DFT results

ScBN2 in Pmma, on the lattice of AlBN2 by r²SCAN+rVV10 -> average nearest-neighbor distance ⟨dNN⟩ 1.498 Å, ⟨d⟩ from the Sc site to its 3 NNs 1.837 Å
Rb2Zn3Cd5P2As4 in No. 42, on the lattice of Cs2Zn3Cd5P2As4 by HSE06 -> average nearest-neighbor distance ⟨dNN⟩ 2.756 Å, ⟨d⟩ from the Rb site to its 20 NNs 4.139 Å
2H-ScCuO2, +4.5% shear strain between [11-20] and [1-100] by HSE06 -> average nearest-neighbor distance ⟨dNN⟩ 1.902 Å, shortest O nearest-neighbour distance 1.836 Å, longest O bond length in the first coordination shell 1.836 Å
Ni7Ag4 in No. 12, on the lattice of Pt7Ag4 by r²SCAN -> average nearest-neighbor distance ⟨dNN⟩ 2.553 Å, ⟨d⟩ from the Ni site to its 12 NNs 2.665 Å
MgMoN2 in No. 194, +4.5% shear strain between [11-20] and [0001] by HSE06 -> average nearest-neighbor distance ⟨dNN⟩ 2.084 Å, shortest Mo nearest-neighbour distance 2.082 Å, longest Mo bond length in the first coordination shell 2.121 Å
Lu5Ru4In in P4/mmm, on the lattice of Sc5Ru4In by r²SCAN -> average nearest-neighbor distance ⟨dNN⟩ 2.789 Å, mean distance between the Lu site and its first-shell neighbors 2.939 Å
W2SO5 in No. 99, +1.2% shear strain between [001] and [110] by HSE06 -> average nearest-neighbor distance ⟨dNN⟩ 1.866 Å, shortest O nearest-neighbour distance 1.694 Å, longest O bond length in the first coordination shell 1.896 Å
MnTe in No. 194 by PBEsol (remark: not the ground state) -> average nearest-neighbor distance ⟨dNN⟩ 2.767 Å, unit-cell edge length a 4.124 Å, ⟨d⟩ from the Te site to its 8 NNs 2.997 Å [lab value: a = 4.116, c = 6.661 Å (polycrystal, 4 K, neutron powder diffraction)]
Lu2Fe2O3Se2 in I4/mmm, on the lattice of Pr2Fe2O3Se2 by PBEsol -> average nearest-neighbor distance ⟨dNN⟩ 2.236 Å, ⟨d⟩ from the Lu site to its 4 NNs 2.216 Å
Nb2Ti4Ta3 in No. 164, on the lattice of Nb2Ti4Mo3 by PBEsol -> average nearest-neighbor distance ⟨dNN⟩ 2.599 Å, mean distance between the Ta site and its first-shell neighbors 2.898 Å
SrBi2S4 in No. 166, on the lattice of CaBi2S4 by r²SCAN+D3(BJ) -> average nearest-neighbor distance ⟨dNN⟩ 2.802 Å, ⟨d⟩ from the Sr site to its 6 NNs 2.920 Å
CdMg7S6Se2 in No. 156, +3% biaxial strain in the (0001) plane, other dimensions held by HSE06 -> average nearest-neighbor distance ⟨dNN⟩ 2.508 Å, shortest Cd nearest-neighbour distance 2.574 Å, longest Cd bond length in the first coordination shell 2.586 Å
Mg2Cd2ZnS5 in R3m, on the lattice of Mg2Cd2ZnSe5 by r²SCAN -> average nearest-neighbor distance ⟨dNN⟩ 2.741 Å, ⟨d⟩ from the S site to its 6 NNs 2.767 Å
Hf3Te2 in No. 139, +2.25% uniaxial strain along [100], other dimensions held by r²SCAN+D3(BJ) -> average nearest-neighbor distance ⟨dNN⟩ 2.947 Å, shortest Te nearest-neighbour distance 2.933 Å, longest Te bond length in the first coordination shell 3.004 Å
Sc4MnRu in No. 59, on the lattice of Ti4MnRu by r²SCAN -> average nearest-neighbor distance ⟨dNN⟩ 2.539 Å, mean distance between the Sc site and its first-shell neighbors 2.859 Å
NbTa5Mo6 in No. 71, on the lattice of NbW5Mo6 by r²SCAN -> average nearest-neighbor distance ⟨dNN⟩ 2.741 Å, ⟨d⟩ from the Ta site to its 8 NNs 2.745 Å
Ti2NbSn in P42/mmc, on the lattice of Ti2VSn by r²SCAN -> average nearest-neighbor distance ⟨dNN⟩ 2.657 Å, ⟨d⟩ from the Nb site to its 14 NNs 3.003 Å
C4O2Se4 in No. 14, on the lattice of C4O2S4 by HSE06+D3 -> average nearest-neighbor distance ⟨dNN⟩ 1.498 Å, ⟨d⟩ from the Se site to its 2 NNs 1.893 Å
TaMnNiRh in I-4m2, +1.5% uniaxial strain along [001], other dimensions held by PBEsol -> average nearest-neighbor distance ⟨dNN⟩ 2.640 Å, shortest Rh nearest-neighbour distance 2.640 Å, longest Rh bond length in the first coordination shell 2.675 Å
Ga7P4As3 in R3m, on the lattice of In7P4As3 by r²SCAN -> average nearest-neighbor distance ⟨dNN⟩ 2.566 Å, ⟨d⟩ from the Ga site to its 4 NNs 2.595 Å
SrP2PtO6 in No. 148, on the lattice of SrB2PtO6 by r²SCAN -> average nearest-neighbor distance ⟨dNN⟩ 1.742 Å, ⟨d⟩ from the P site to its 3 NNs 1.590 Å
RbBrF in No. 139, on the lattice of RbClF by HSE06 -> average nearest-neighbor distance ⟨dNN⟩ 2.476 Å, ⟨d⟩ from the Br site to its 2 NNs 2.378 Å
CuHg2InS4 in No. 8, -3.6% biaxial strain in the (100) plane, other dimensions held by r²SCAN -> average nearest-neighbor distance ⟨dNN⟩ 2.353 Å, shortest S nearest-neighbour distance 2.240 Å, longest S bond length in the first coordination shell 2.588 Å
YSc2AlN4 in No. 12, +2% biaxial strain in the (010) plane, other dimensions held by r²SCAN -> average nearest-neighbor distance ⟨dNN⟩ 2.214 Å, shortest Sc nearest-neighbour distance 2.198 Å, longest Sc bond length in the first coordination shell 2.435 Å
CoPt12Ni3 in No. 123, on the lattice of CoPt12Pd3 by PBEsol -> average nearest-neighbor distance ⟨dNN⟩ 2.742 Å, ⟨d⟩ from the Ni site to its 12 NNs 2.747 Å
Mg4ZnSeTe4 in No. 119, on the lattice of Cd4ZnSeTe4 by PBEsol -> average nearest-neighbor distance ⟨dNN⟩ 2.713 Å, ⟨d⟩ from the Mg site to its 4 NNs 2.757 Å
Mg2AlTaO6 in No. 146, on the lattice of Mg2ScTaO6 by r²SCAN -> average nearest-neighbor distance ⟨dNN⟩ 1.965 Å, ⟨d⟩ from the Al site to its 6 NNs 2.008 Å
Co4Pd4PtRu4 in I4/m, on the lattice of Co4Pd4PtNi4 by PBEsol -> average nearest-neighbor distance ⟨dNN⟩ 2.523 Å, ⟨d⟩ from the Ru site to its 12 NNs 2.574 Å
Ag3POS3 in Cm, on the lattice of Ag3POSe3 by HSE06 -> average nearest-neighbor distance ⟨dNN⟩ 2.113 Å, mean distance between the S site and its first-shell neighbors 2.334 Å
ZnSnSCl2 in Cmcm, +1.6% uniaxial strain along [001], other dimensions held by r²SCAN+rVV10 -> average nearest-neighbor distance ⟨dNN⟩ 2.519 Å, shortest Sn nearest-neighbour distance 2.627 Å, longest Sn bond length in the first coordination shell 2.845 Å
Mn5Ni in No. 38, +3% uniaxial strain along [010], other dimensions held by r²SCAN -> average nearest-neighbor distance ⟨dNN⟩ 2.426 Å, shortest Mn nearest-neighbour distance 2.412 Å, longest Mn bond length in the first coordination shell 2.525 Å
Rb3CrO4 in No. 121, on the lattice of K3CrO4 by PBEsol -> average nearest-neighbor distance ⟨dNN⟩ 2.073 Å, ⟨d⟩ from the Rb site to its 4 NNs 2.700 Å